α-cadmium diphosphide, (001) biaxial strain, ε = -2.4% / r2SCAN (remark: without LO-TO splitting) / highest Γ-point phonon frequency: 471 cm-1 [lab value: unstrained CdP2 (P43212): highest zone-centre phonon 465.7 cm⁻¹ (single crystal, infrared reflectance)]
In4AsPBi2 [I-4] / PBEsol / bulk modulus K: 46 GPa
tetragonal Ra2AuInO4 [P4/mmm, tetragonal] / B3PW91 / computed smallest valence-to-conduction band gap at the same k-point: 3.213 eV
tetragonal MgHgS2 [I-42d, tetragonal] / r²SCAN-L / directionally averaged hole effective mass (harmonic mean): 0.586 m_0
trigonal carborundum (SiC) [P3m1, trigonal], (11-20) biaxial strain, ε = +3% / r²SCAN+D3(BJ)-ATM / ΔE vs. the undeformed cell: 32.38 meV per atom / average in-plane stress (tensile positive): 16.06 GPa
K6OPo2 [P-3m1] / PBEsol / elastic stiffness c13: 10.11 GPa / elastic stiffness c33: 26.65 GPa / elastic stiffness c44: 9.66 GPa / Poisson's ratio (Voigt–Reuss–Hill average): 0.242 / longitudinal sound velocity vl (polycrystalline): 2.844 km s⁻¹ / transverse acoustic velocity vT in polycrystalline form: 1.659 km s⁻¹
monoclinic Pb2Ti3O8 [C2/m, monoclinic], (010) biaxial strain, ε = +0.5% / r2SCAN (remark: without LO-TO splitting) / highest Γ-point phonon frequency: 679 cm-1
ThCr2Si2-type LaCo2Si2 / r2SCAN / electronic DOS in a window of about ±0.2 eV centered on the Fermi energy: 0.603 states/eV per atom / intraband plasma frequency ωp (isotropic average): 4.009 eV / ωp (basal plane): 3.197 eV / Drude ħω_p (c-axis component): 5.269 eV / (ρλ)_avg over directions: 14.40 10⁻¹⁶ Ω m² / basal-plane resistivity scaling figure of merit (ρ0λ): 20.33 10⁻¹⁶ Ω m²
AuC2N3 [Cmcm] / LDA (remark: doubtful: it relaxed to a cell whose proportions differ from the given one's by over 8%) / electron effective mass: 0.20 m_0
tetragonal Fe2PtPd [P4/mmm, tetragonal] / HSE06 (remark: without LO-TO splitting) / highest Γ-point phonon frequency: 241 cm-1
VIrCo [P63/mmc], +0.75% biaxial strain in the (0001) plane / PBEsol / V/N: 12.3 A^3/atom
AgCuGa [P-6m2] / PBEsol / formation energy from the elements: -0.03 eV per atom